{"formula": "Ni1 P2 Rb2", "sg": "#63", "xc": "r2SCAN+rVV10", "formation energy [eV/atom]": -0.6}
{"formula": "PtPoO4", "sg": "P21212", "xc": "r2SCAN+rVV10", "density [g/cm³]": 10.08, "energy above competing phases [meV/atom]": 121, "cohesive energy [eV/atom]": 4.12}
{"formula": "Bi1 Mg2 O6 V1", "sg": "#63", "experiment": "density = 5.093 g/cm³ (single crystal, calculated from X-ray cell, single-crystal X-ray diffraction)", "xc": "r2SCAN", "density [g/cm³]": 5.07, "energy above competing phases [meV/atom]": 6, "cohesive energy [eV/atom]": 5.22}
{"formula": "Mn2SbTe", "sg": "I-42d", "xc": "r2SCAN", "formation energy [eV/atom]": -0.2}
{"formula": "YHCl2", "sg": "P63/mmc", "xc": "rev-vdW-DF2", "calculated excess of a free layer's least direct gap over its band gap [eV]": 0.09, "depth of a free layer's highest filled level below the vacuum's [eV]": 7.50, "step in the vacuum level across a free layer [eV]": 0.00, "calculated excess of a free layer's band gap over the crystal's [eV]": 0.34, "net moment of a free layer [μB per nm²]": 0}
{"formula": "KSb2Cl7", "sg": "Ima2", "xc": "r2SCAN+rVV10", "net magnetic moment [μB/atom]": 0.0}
{"formula": "Mn1 O7 V6", "sg": "#148", "xc": "r2SCAN+U", "density [g/cm³]": 5.52, "energy above competing phases [meV/atom]": 25}
{"formula": "As1 Cr1 Cs1 Sb1", "sg": "#139", "xc": "r2SCAN+rVV10", "calculated band gap [eV]": 0.0}
{"formula": "Ba2 F6 Mn1", "sg": "#139", "xc": "HSE06", "formation energy [eV/atom]": -3.6}
{"formula": "Cs2CaCdH6", "sg": "Fm-3m", "xc": "PBE0", "volume [Å³/atom]": 18}
{"formula": "Be1 Mn1 O2", "sg": "#33", "xc": "r2SCAN+U", "density [g/cm³]": 4.17, "energy above competing phases [meV/atom]": 49}
{"formula": "LaCoO3", "sg": "P-1", "case": "transition: Curie", "experiment": "LaCoO3 (R-3c): Curie-Weiss temperature = -310 K (magnetic susceptibility)", "xc": "r2SCAN+U fit to orders", "mean-field Curie temperature by the fit to orders [K]": 384, "Curie-Weiss temperature by the fit to orders [K]": 384, "magnon bandwidth by the fit to orders [meV]": 71, "spin-wave stiffness by the fit to orders [meV Å²]": 318}
{"formula": "RbCaCrF5", "sg": "Pmmm", "xc": "r2SCAN+U+rVV10", "net magnetic moment [μB/atom]": 0.0}
{"formula": "titanite-type MnSi2O5", "case": "start: r²SCAN", "xc": "spin-polarised G0W0 from r2SCAN (with PBEsol+U's spin-orbit coupling added)", "band gap by G0W0 from r2SCAN with spin-orbit coupling [eV]": 6.56, "splitting of the conduction edge between the spins by G0W0 from r2SCAN with spin-orbit coupling [eV]": 0.00, "margin from the conduction edge up to the lowest empty d level by G0W0 from r2SCAN with spin-orbit coupling [eV]": 0.00}
{"formula": "Cl6 Cr1 Rb2 Sn1", "sg": "#2", "xc": "r2SCAN+rVV10", "net magnetic moment [μB/atom]": 0.0}
{"formula": "Na2SiO3", "sg": "Cmc21", "experiment": "formation enthalpy = -1554.9 kJ/mol, or -2.6859 eV/atom (298 K)", "xc": "r2SCAN", "formation energy [eV/atom]": -2.6}
{"formula": "Gd1 H4 Mo2 Nb2", "sg": "#139", "xc": "r2SCAN", "volume [Å³/atom]": 12}
{"formula": "Ba2 Fe1 O4", "sg": "#64", "xc": "r2SCAN+U", "density [g/cm³]": 6.18, "energy above competing phases [meV/atom]": -39}
{"formula": "Cu1 Pb1 Sc1", "sg": "#62", "xc": "r2SCAN", "bulk modulus [GPa]": 83}
{"formula": "LuTeF7", "sg": "P4212", "xc": "r2SCAN+D4", "density [g/cm³]": 5.87, "energy above competing phases [meV/atom]": 67}
{"formula": "Be1 Li1 O2 Rb1", "sg": "#57", "xc": "r2SCAN+rVV10", "formation energy [eV/atom]": -2.2}
{"formula": "NbFe4Al5", "sg": "Amm2", "xc": "PBEsol", "volume [Å³/atom]": 13}
{"formula": "LaRuAgP2", "sg": "P4/nmm", "case": "no spin", "xc": "r2SCAN", "volume [Å³/atom]": 19}
{"formula": "LaCuGa3", "sg": "I4mm", "experiment": "volume = 19.17 Å³/atom (293 K, diffraction)", "xc": "r2SCAN", "volume [Å³/atom]": 19}